Simulation summary

r2SCAN run on In3AlN4 (Pm), +1.5% biaxial strain in the (100) plane, other dimensions held finished: me* = 0.10 m_e
PBEsol run on Sr2HfTiO6 (C2/m) finished: me* = 0.72 m_e
PBE run on TiZrHf2O8 (Pmm2, No. 25) finished: me* = 1.37 m_e
PBE run on ZnCdSiO4 (Pmma, No. 51) finished: me* = 0.23 m_e
PBEsol+U run on Sr2TiSnO6 (P4/mmm) (remark: doubtful) finished: me* = 0.73 m_e
PBEsol run on Hf2PbBaO6 (Pmm2, No. 25) finished: me* = 0.93 m_e
rev-vdW-DF2 run on PbSnSSe (Pm, No. 6), -0.75% strain applied along the [010] axis finished: me* = 0.21 m_e
rev-vdW-DF2 run on Al4PBi2Sb (Pmm2, No. 25) (remark: doubtful: the gap is so narrow that the bands may be inverted) finished: me* = 0.03 m_e
r2SCAN run on ordered AlP0.75As0.25 (Cm, No. 8), -1.2% strain applied along the [010] axis finished: me* = 0.32 m_e
PBE run on Ti2N2O (Cmc2_1, No. 36), [100]–[001] shear strain: +3.6% finished: me* = 0.95 m_e
PBEsol run on Pb2PTaO6 (Amm2, No. 38) finished: me* = 0.41 m_e
PBEsol run on W3MoS4Se4 (P3m1), -2% biaxial strain in the (0001) plane finished: me* = 0.45 m_e
PBEsol run on TiBi2PbO6 (R3, No. 146), (0001) biaxial strain, ε∥ = +2%, ε⊥ = 0 (remark: doubtful) finished: me* = 0.97 m_e
LDA run on Bi2S3, isolated sheet finished: me* = 0.14 m_e
PBE run on Ti2SnO6 (C222, No. 21) (remark: doubtful) finished: me* = 1.75 m_e
LDA run on Cd2SiGeO6 (R3, No. 146) finished: me* = 0.24 m_e
GLLB-SC run on Ga2InP3 (I-4m2, No. 119), [100]–[001] shear strain: +2.25% (remark: doubtful) finished: me* = 0.14 m_e
PBEsol run on alpha-Ga2O3, -1.6% (0001) biaxial strain finished: me* = 0.24 m_e [measured: Ga2O3 (alpha (corundum, rhombohedral), R-3c): electron mass = 0.297 m_e (film, in the basal plane, infrared ellipsometry)]
LDA run on SnSi3O8 (C2), +0.5% uniaxial strain along [001] finished: me* = 0.68 m_e
MS2 run on GaScYN3 (Imm2, No. 44) finished: me* = 0.36 m_e
r2SCAN+D3(BJ) run on ordered In0.625Ga0.375Se (P3m1, No. 156) finished: me* = 0.13 m_e
r2SCAN run on CrSi2 (P6422), +2.4% uniaxial strain along [0001], other dimensions held finished: me* = 0.91 m_e [measured: unstrained CrSi2 (C40, P6222): electron mass = 7 m_e (density-of-states, approximate)]
PBEsol run on AlInS3 (R3c, No. 161), (0001) biaxial strain, ε∥ = +2%, ε⊥ = 0 finished: me* = 0.12 m_e
PBEsol run on Ag3I2Br (P-6m2) finished: me* = 0.14 m_e
TPSS run on Ag2TaNbO6 (R3), +3.6% biaxial strain in the (0001) plane finished: me* = 0.82 m_e
GFN1-xTB (tight binding) run on ordered Ge0.25Si0.75 (Cm, No. 8) (remark: doubtful) finished: me* = 0.40 m_e
r2SCAN run on Ti2ThO6 (C2/m, No. 12), +3% axial strain along [001] at fixed cross-section (remark: doubtful) finished: me* = 1.98 m_e
PBE run on TiZrBa2O6 (Pmm2, No. 25) finished: me* = 0.70 m_e
PBEsol run on Hf2N2S (P6_3/mmc, No. 194), -1.5% (0001) biaxial strain finished: me* = 0.42 m_e
rev-vdW-DF2 run on MoSeTe (P-3m1, No. 164), +2.4% (0001) biaxial strain (remark: doubtful) finished: me* = 0.83 m_e
PBEsol run on ZrSnO3 (R3m, No. 160) finished: me* = 0.41 m_e
PBEsol run on BiNbLi2O6 (R-3, No. 148), +2.25% (0001) biaxial strain finished: me* = 0.72 m_e